Simulation summary

- Na₅Zr₂F₁₃ (space group C2/m), (20-1) face: r2SCAN meta-GGA valence band maximum below the vacuum level 7.8 eV
- Sc2GaSn3 (space group Amm2): r2SCAN meta-GGA cell volume per atom 22 Å³/atom
- ZnC₂O₄N₄H₆ (space group Pc): an optimally tuned hybrid (PBE-based) tuned short-range exact-exchange admixture 35.8 %, spread of the Wannier function used for tuning 2.30 Å²
- triple perovskite Ba₃CoNb₂O₉: r2SCAN meta-GGA (remark: the magnetic order is undecided) largest local moment 2.61 Bohr magnetons, magnetisation μ0M 0.00 T [experimental value: ordered moment 1.02 μB (for Co, 0.244 K, neutron powder diffraction), saturation moment per atom 0.1 μB (powder, in a saturating field, 0.5 K, SQUID magnetometry)]
- Ca2BiMnO6 (space group Cmc21): Boltzmann equation in the hybrid HSE06 HSE06 BTE fraction of phonon thermal conductivity arising from intermode tunneling at 300 K 20.01 %, mean frequency-normalised phonon linewidth at 300 K from HSE06 Boltzmann transport 3.95 %
- SnW₂O₈ (space group P2/c): r2SCAN's bands fitted to HSE06's (with spin-orbit coupling) HSE06 band gap of the underlying bands, including spin–orbit coupling 4.34 eV
- Hg₄BeIn₂Te₈ (space group I-4m2): phonons at Γ and the response to a field (r2SCAN+rVV10) relative permittivity εr (static, AMSET input) 18.9, effective energy of the polar optical phonons 9 meV
- Cu2ZnSiSe3S (space group P1): HSE06 hybrid DFT calculated Eg^dir 2.15 eV
- Cr₂F₅ (space group C2/c): r2SCAN+U formation energy from the elements -2.9 eV atom⁻¹
- bcc Fe: phonons alone in PBEsol, with the spins held in order, at 300 K resistivity due to electron-phonon scattering at 300 K 5.92 μΩ cm, phonon-limited electron mean free path at 300 K 11.0 nm [experimental value: resistivity 10 μΩ cm (α, bcc, 293 K)]
- Li₃As (space group P6₃/mmc): Boltzmann equation in r2SCAN+U+rVV10 κC/(κP + κC) at T = 300 K (r2SCAN+U phonon BTE) 10.14 %, lattice thermal conductivity along the least conductive direction at 300 K (BTE, r2SCAN+U) 3.38 W/m·K, lattice thermal conductivity anisotropy κ_max/κ_min at 300 K (r2SCAN+U, BTE) 1.04, mean phonon Γ/ω at 300 K (r2SCAN+U BTE) 6.21 %, average lattice thermal conductivity at 300 K (dispersion-corrected r2SCAN+U) 3.48 W/m·K
- Y₂SbTe (space group P4/mmm), (110) face: r2SCAN meta-GGA surface energy σ 0.5 J/m2